Simulation summary

[DFT (PBEsol)] WPb2 (space group P6222): density of states at the Fermi level = 0.696 states/eV per atom
[PBE0] Pb2TiSnO6 (space group I4mm): calculated minimum direct band gap = 4.010 eV
[PBE+D3(BJ)] InGa5Se4S2 (space group Cm), biaxial ε∥ = +3.6%, (100) plane: atomic volume = 25 Å^3/atom
[DFT (LDA)] HfNbN2 (space group P-6m2) (remark: doubtful: it includes the strain energy of another functional's geometry): E_f = -1.8 eV atom⁻¹
[GW (G0W0 from PBE)] hafnium zirconate (space group Cmmm), shear strain of +2.25% between the [100] and [010] directions: calculated minimum direct band gap = 5.176 eV
[PET-OMAD-S (machine-learned potential)] NbTaC2 (space group R3m): atomic volume = 14 Å^3/atom
[DFT (PBE)] C11b molybdenum digermanide, biaxial ε∥ = +1%, (001) plane: atomic volume = 16 Å^3/atom [experiment: unstrained MoGe2 (Pnma): volume = 15.65 Å³/atom (diffraction)]
[DFT (PBEsol)] Zr4CN3 (space group Pm-3m): ν_VRH = 0.234, aggregate compressional wave velocity VP = 8.226 km s⁻¹, transverse wave speed cT in a polycrystalline solid = 4.849 km s⁻¹, θD^el = 698.0 K